Simulation summary

formula & symmetry & system & theory & remark & volume [Å³ per atom] & lab value \\
\hline
RbKMnF4 & P4/mmm & - & PBE+U & - & 18.0 & - \\
2H-CdI2 & P-3m1 & - & SevenNet-l3i5+D3(BJ) (machine-learned potential) & - & 35.4 & CdI2 (P3m1): volume = 35.47 Å³/atom (diffraction) \\
CsCl-type MnRh & - & - & DFT-PBE & - & 13.9 & volume = 14.20 Å³/atom (diffraction) \\
TiMoCo6 & P-6m2 & -2.4% biaxial strain in the (0001) plane & EAM (force field) & - & 12.0 & - \\
β-Si3N4 & P63/m & +2.25% uniaxial strain along [0001] & DFT-PBE & - & 10.8 & unstrained Si3N4 (P63/m): volume = 10.40 Å³/atom (295 K, diffraction) \\
ordered Sn$_{0.25}$Ge$_{0.75}$ & P$\bar{4}$m2, No. 115 & Pmm2 order & PET-OMat-S (machine-learned potential) & - & 27.0 & - \\
rock-salt LaAs & Fm-3m & - & DFT (LDA) & - & 27.9 & volume = 28.72 Å³/atom (diffraction) \\
ordered Hf$_{0.25}$Ti$_{0.75}$Si & Pmc2$_{1}$, No. 26 & - & DFT-PBE & - & 15.6 & - \\
CdMgSSe & Pmm2, No. 25 & - & MACE-MPA-0 (machine-learned potential) & - & 26.7 & - \\
CdCoO$_{3}$ & P4/mmm, No. 123 & - & DFT-PBEsol & - & 10.2 & - \\
MgSiSb$_{2}$ & Pna2$_{1}$, No. 33 & - & PET-OMat-S (machine-learned potential) & - & 31.1 & - \\
MgZnSn2O6 & Pmc21 & - & rigid-ion Morse (force field) & - & 11.0 & - \\
15R-silicon carbide & R3m, No. 160 & -0.5% uniaxial strain along [0001] & DFT-PBEsol & - & 10.3 & unstrained SiC (P3m1): volume = 10.34 Å³/atom (diffraction) \\
Ta$_{2}$O$_{5}$ (tantalum pentoxide) & Pmm2, No. 25 & +3% biaxial strain in the (100) plane & DFT-PBE & - & 13.5 & unstrained Ta2O5 (Pmmm): volume = 12.73 Å³/atom (diffraction) \\
HfTe$_{2}$ (hafnium ditelluride) & P$\bar{3}$m1, No. 164 & +2% biaxial strain in the (0001) plane & rev-vdW-DF2 & - & 31.9 & - \\
rock-salt indium nitride & - & - & DFT (r2SCAN) & - & 12.6 & InN (P63mc): volume = 15.39 Å³/atom (diffraction) \\
Cs$_{2}$Al$_{2}$SO$_{3}$ & R$\bar{3}$m, No. 166 & - & DFT-PBE & - & 20.9 & - \\
Cr$_{2}$MnSb$_{3}$ & P$\bar{3}$m1, No. 164 & - & DFT-PBEsol & - & 19.1 & - \\
ordered NbAs$_{0.5}$P$_{0.5}$ & Imm2, No. 44 & +2% uniaxial strain along [001] & SevenNet-0 (machine-learned potential) & - & 17.3 & - \\
La$_{2}$Au$_{4}$CdGe & R$\bar{3}$m, No. 166 & - & SevenNet-l3i5 (machine-learned potential) & doubtful: it relaxed to a cell whose proportions differ from the given one's by over 8% & 23.6 & - \\
W$_{3}$MnCo$_{4}$P$_{4}$ & Pm, No. 6 & -1.6% biaxial strain in the (010) plane & DFT-PBEsol & - & 11.4 & - \\
ZrS$_{2}$ (zirconium disulfide) & Pca2$_{1}$, No. 29 & at 7.5 GPa & PET-OMAD-S (machine-learned potential) & - & 18.1 & - \\
NiSnO$_{3}$ (nickel stannate) & R$\bar{3}$, No. 148 & - & DFT-PBE & - & 11.5 & - \\
V$_{9}$Ge$_{2}$Si & P$\bar{4}$m2, No. 115 & - & DFT-PBE & - & 13.3 & - \\
alpha-sodium disulfide & - & +1.6% biaxial strain in the (0001) plane & PET-OMAD-S+D3(BJ) (machine-learned potential) & - & 21.3 & unstrained NaS (R-3m): volume = 26.23 Å³/atom (diffraction) \\
ordered Mg$_{0.25}$Zn$_{0.75}$O & Pmm2, No. 25 & - & PBEsol+U & - & 11.9 & - \\
BeBrCl & Ima2 & +1% uniaxial strain along [001] & PET-OMat-S+D3(BJ) (machine-learned potential) & - & 24.4 & - \\
AlP$_{2}$N$_{3}$ & P3m1, No. 156 & - & PBE+D3(BJ) & - & 10.8 & - \\
TiTaGe2 & P4/mmm & - & DFT-PBE & - & 16.4 & - \\
Pb3HfTi2O9 & Cmmm & - & SevenNet-0 (machine-learned potential) & - & 13.2 & - \\
Li$_{4}$MoFe$_{3}$P$_{4}$ & Amm2, No. 38 & -3% biaxial strain in the (100) plane & DFT-PBE & - & 13.6 & - \\
CoPdGe$_{2}$ & Pmn2$_{1}$, No. 31 & - & DFT-PBEsol & - & 14.3 & - \\